Computed values

## BaPdZn2In (Imm2), at 2 GPa
PET-MAD-S 1.6 (machine-learned potential) results
remark: without LO-TO splitting
ω_max(Γ): 185 cm^-1

## LaNi2As2 (Fmmm, no. 69)
MS-PBEl results
computed VBM–CBM gap: 0.00 eV

## Ti3HfCN3 (I4mm, no. 107)
GGA-PBEsol results
elastic modulus C33: 576.2 GPa
elastic modulus C44: 169.9 GPa
ν_VRH: 0.217
polycrystalline P-wave velocity: 8.374 km s⁻¹
polycrystalline shear wave velocity: 5.033 km s⁻¹
Debye temperature from elastic wave velocities: 767.9 K

## ZrMoSe3Te (P3m1), at 1 GPa
rVV10 results
density of states within about 0.2 eV of the Fermi energy: 0.470 states/eV per atom

## AcSCl (F-43m, no. 216), under biaxial strain of +0.5% in the (111) plane
PET-OMat-S (machine-learned potential) results
remark: without LO-TO splitting
ω_max(Γ): 210 cm^-1

## Ba2NiCu (R3m, no. 160)
LDA results
remark: doubtful: it includes the strain energy of another functional's geometry
ΔHf: 0.02 eV per atom

## sulfur (Cmcm, no. 63)
r²SCAN+D3(BJ) results
cell volume per atom: 23.7 Å³/atom
measured: S (Fddd): volume 25.76 Å³/atom (298 K, diffraction)

## MgCu2SiSTe3 (Cm, no. 8)
r²SCAN results
remark: doubtful
effective mass of electrons: 0.39 m_e